zinc-blende CdO, +1.5% biaxial strain in the (001) plane; WC; volume per atom: 16 Å3/atom; vs observed: unstrained CdO (Fm-3m): volume 12.94 Å³/atom (diffraction)
Pd (Fm-3m), +1% uniaxial strain along [111]; GGA-PBEsol; electronic density of states near the Fermi level (within about 0.2 eV): 2.142 states/eV per atom; average vF: 2.947 10⁵ m/s; energy relative to the unstrained structure: 0.788 meV/atom; applied uniaxial stress (σ > 0 for tension): 1.996 GPa
PbZnS2 (P-6m2); rev-vdW-DF2; ρ: 4.941 g/cm3; mean distance to the closest neighbouring atom: 2.466 Å; cell length a: 3.885 Å; ⟨dNN⟩ (Pb site, 3-fold coordination): 2.687 Å
GeBi2Sb2Te7 (P3m1), +3% biaxial strain in the (0001) plane, other dimensions held; rev-vdW-DF2; computed Eg^dir: 0.238 eV
Ba4InNbO8 (C2/m), +2% biaxial strain in the (100) plane; r²SCAN; cell length a: 13.90 Å; lattice parameter b: 4.226 Å; cell length c: 8.528 Å; ρ: 6.170 g/cm3; mean distance to the closest neighbouring atom: 2.219 Å; minimum distance from In to its nearest neighbors: 2.113 Å
Ca2AuN (Fm-3m), at 5 GPa; GGA-PBEsol (remark: doubtful: the gap is so narrow that the bands may be inverted); electron effective mass: 0.13 m_e
Zr3SSe2Te3, 2D sheet; MACE-MPA-0 (machine-learned potential) (remark: doubtful: it includes the strain energy of another functional's geometry); formation energy per atom: -1.2 eV/atom
V4GeSn3 (Cm); r2SCAN+rVV10; formation energy per atom: 0.3 eV/atom
Ni3CuIn2 (P-6m2); GGA-PBEsol; cell length a: 4.269 Å; cell length c: 5.218 Å; ρ: 9.463 g/cm3; mean distance to the closest neighbouring atom: 2.507 Å; minimum distance from In to its nearest neighbors: 2.465 Å; maximum first-shell In–neighbour separation r_max: 2.792 Å
CsCl-type FeCo; r²SCAN; magnetic moment: 2.4 μB per atom; vs observed: saturation moment per atom 2.5 μB (0 K)
greenockite (CdS), +4.5% shear strain between [11-20] and [0001]; r²SCAN; frequency of the lowest Γ-point optical mode (negative values denote imaginary frequencies): 42.31 1/cm
YMn2Ge2C (P4/mmm), spins ferromagnetic; GGA-PBE; magnetic moment: 0.2 μB per atom
SrCr2O4 (Pmn21); PBE+U; maximum local spin moment: 2.920 Bohr magnetons
ZnSnSSe (P4/mmm); GGA-PBE; formation energy per atom: -0.4 eV/atom
ordered W0.5Mo0.5Si2 (Cmmm), +3% biaxial strain in the (100) plane; GGA-PBEsol; volume per atom: 14 Å3/atom
3R-WS2 (R3m); PBE+D3(BJ); volume per atom: 17 Å3/atom; vs observed: volume 17.74 Å³/atom (diffraction)
Hf8CN3 (C222), at 4 GPa; GGA-PBEsol; cell length a: 6.254 Å; lattice parameter b: 9.267 Å; cell length c: 6.257 Å; ρ: 13.57 g/cm3; mean distance to the closest neighbouring atom: 2.194 Å; ⟨dNN⟩ (Hf site, 3-fold coordination): 2.208 Å
Ge3Si (R3m), -1.5% biaxial strain in the (0001) plane; GFN1-xTB (tight binding); volume per atom: 23 Å3/atom
Li3AsO4 (Pmn21), +1.2% uniaxial strain along [001]; SCAN; harmonic average of the effective mass of holes over crystal directions: 2.943 m_e
Pd2CoNiSn2Si2 (Pm); MACE-MPA-0 (machine-learned potential); G_Hill: 28.74 GPa; modulus of elasticity (Hill average): 78.91 GPa
PbBrI (F-43m), at 4 GPa; optB88-vdW; volume per atom: 35 Å3/atom
YAl2BN4 (P3m1); GW (G₀W₀@PBE); computed bandgap: 2.8 eV
ZrAs (Fm-3m); GGA-PBE; electronic density of states near the Fermi level (within about 0.2 eV): 0.517 states/eV per atom; average vF: 7.155 10⁵ m/s
ordered In0.6Al0.4P (R3m), +0.8% uniaxial strain along [0001]; MACE-MPA-0 (machine-learned potential); volume per atom: 24 Å3/atom
TiGeSi2N4O2 (P1), +2.4% uniaxial strain along [010]; GGA-PBEsol; maximum first-shell O–neighbour separation r_max: 1.805 Å; mean strain normal to the load axis: -0.742 %
ZnPt2In3 (R3m); GGA-PBEsol; electronic density of states near the Fermi level (within about 0.2 eV): 0.429 states/eV per atom
Fe5Co2Ni3 (P4/mmm); GGA-PBEsol; cell length a: 2.478 Å; cell length c: 17.54 Å; ρ: 8.841 g/cm3; mean distance to the closest neighbouring atom: 2.473 Å; minimum distance from Co to its nearest neighbors: 2.464 Å; maximum first-shell Co–neighbour separation r_max: 2.486 Å
SnO2 (P6222); GGA-PBEsol; computed bandgap: 1.7 eV; vs observed: SnO2 (P42/mnm): band gap 3.6 eV (bulk)
MnNiF4 (Cmmm), -0.8% uniaxial strain along [100]; GGA-PBEsol; volume per atom: 12 Å3/atom
half-Heusler MnPtSn (F-43m), at 6 GPa; GGA-PBE; magnetic moment: 1.2 μB per atom; vs observed: MnPtSn (C1b, F-43m) at ambient pressure: saturation moment per atom 1.17 μB
IrCo2PdSi8 (P4/mmm); GGA-PBE; formation energy per atom: -0.4 eV/atom
HgSiN2 (I-42d), at 2.5 GPa; r²SCAN; computed bandgap: 0.9 eV